Simulation summary

α-stannous sulfide by GW (G₀W₀@PBE) (remark: doubtful) -> computed smallest direct gap 1.225 eV; vs experimental value: smallest direct gap = 1.33 eV (orthorhombic layered, single crystal, 300 K, spectroscopic ellipsometry)
Sr2TiPbO6 (P4/mmm) by DFT (PBEsol) -> computed smallest direct gap 1.099 eV
rock-salt yttrium monoselenide (Fm-3m), +2.4% biaxial strain in (001), no Poisson relaxation by r²SCAN+SOC -> density of states within about 0.2 eV of the Fermi level 0.518 states/eV per atom, mean Fermi velocity 8.063 10⁵ m/s, energy relative to the unstrained cell 17.41 meV/atom, mean in-plane stress, positive in tension 4.656 GPa
Cs (P63/mmc) by DFT-LDA (remark: doubtful: it includes the strain energy of another functional's geometry) -> energy relative to the bcc structure 4.64 meV/atom
ordered Ba<sub>0.5</sub>Ca<sub>0.5</sub>ZrO<sub>3</sub> (P4/mmm), at 2.5 GPa by rigid-ion Morse (force field) -> volume 14.2 Å³ per atom
Bi2 Ga1 O6 Tl1 (P-6m2) by SevenNet-0+D3(BJ) (machine-learned potential) -> bulk modulus 130 GPa
aluminum orthoniobate (P-4m2) by GW (G₀W₀@PBE) -> computed band gap 3.46 eV
ordered Ta<sub>0.5</sub>Nb<sub>0.5</sub>P (Imm2), +2.4% biaxial strain in (010), no Poisson relaxation by SevenNet-0 (machine-learned potential) -> energy relative to the unstrained cell 21.81 meV/atom, mean in-plane stress, positive in tension 8.371 GPa
K1 Mg1 P1 (P4/nmm) by hybrid DFT (HSE06) -> computed smallest direct gap 2.685 eV
spinel MnRh<sub>2</sub>O<sub>4</sub> by SevenNet-l3i5 (machine-learned potential) -> volume 12.0 Å³ per atom
copper silver sulfide (Cmcm), at 10 GPa by PET-OMat-S (machine-learned potential) -> volume 15.1 Å³ per atom; vs experimental value: AgCuS (Cmcm) at ambient pressure: volume = 18.00 Å³/atom (diffraction)
ordered MgSn<sub>0.5</sub>Si<sub>0.5</sub>N<sub>2</sub> (I-4), +3% equibiaxial strain in (001) by PET-OMat-S+D3(BJ) (machine-learned potential) -> volume 12.4 Å³ per atom
Hg2SSe (Cm) by DFT (r2SCAN) -> volume 27.9 Å³ per atom
Mn2 Ni1 O6 Te1 (P2<sub>1</sub>/c) by PBE+U -> magnetic moment 0.00 μB per atom
niobium(IV) selenide, ultrathin sheet, ε<sub>biax</sub> = -1.2% in plane by GFN1-xTB (tight binding) -> lowest optical phonon at the zone centre (negative if imaginary) 112.0 cm⁻¹
GaAlSe3 (C2/m), at 2 GPa by DFT (PBE) -> longest distance from Se to its first shell of neighbours 2.618 Å, change in volume -3.262 %
Mg5 Te6 Zn1 (P31m) by PET-OMAD-S (machine-learned potential) -> lowest optical phonon at the zone centre (negative if imaginary) 35.62 cm⁻¹
ordered GaP<sub>0.25</sub>As<sub>0.75</sub> (I-42m), -1.5% equibiaxial strain in (001) by HSE06@PBE -> computed smallest direct gap 1.305 eV; vs experimental value: GaP0.25As0.75 (alloy, F-43m): band gap = 1.72 eV (film, photoluminescence)
B2 CaPd by DFT (PBE) (remark: doubtful) -> mean Fermi velocity 4.828 10⁵ m/s
Ga1 Pb1 Ti6 (P-6m2), at 4 GPa by DFT-LDA (remark: doubtful) -> density of states within about 0.2 eV of the Fermi level 0.842 states/eV per atom
TaMo3 (Cmmm) by DFT (r2SCAN) -> volume 16.2 Å³ per atom
CaNi4S8 (R-3m) by DFT (r2SCAN) (remark: not the ground state) -> magnetic moment 0.15 μB per atom
titanium(IV) oxide (Fd-3m), -1.5% equibiaxial strain in (001) by PET-OMAD-S+D3(BJ) (machine-learned potential) -> energy relative to the unstrained cell 1.915 meV/atom, mean in-plane stress, positive in tension -0.857 GPa
Ta1 Te4 V1 (P2/m) by PET-OMat-S (machine-learned potential) (remark: doubtful: it relaxed to a cell whose proportions differ from the given one's by over 8%) -> volume 29.1 Å³ per atom
Ba1 Hf2 O6 Sn1 (P4/mmm) by DFT (r2SCAN) -> computed band gap 3.57 eV
Ag1 B1 Pb1 (P6<sub>3</sub>/mmc) by PET-OMAD-S (machine-learned potential) -> volume 19.2 Å³ per atom
SbNb2VO10 (Pm) by DFT (PBE) -> computed band gap 0.77 eV
ordered In<sub>0.25</sub>Ga<sub>0.75</sub>P<sub>0.5</sub>As<sub>0.5</sub> (Pmm2) by DFT (PBEsol) -> electron effective mass 0.05 electron masses
Co1 Ir3 Sb4 Ti4 (P-43m) by MACE-MPA-0 (machine-learned potential) -> formation energy -0.70 eV per atom
ordered Ga<sub>0.5</sub>ScAl<sub>0.5</sub>BN<sub>3</sub> (Cm), +1% uniaxial deformation along [100] by PET-MAD-S 1.6 (machine-learned potential) -> energy relative to the unstrained cell 0.607 meV/atom, uniaxial stress, positive in tension 1.884 GPa
B2 TaRu (Pm-3m) by rSCAN (remark: doubtful) -> mean Fermi velocity 3.152 10⁵ m/s
Hg4 Ni1 (Im-3m) by DFT-LDA -> volume 21.2 Å³ per atom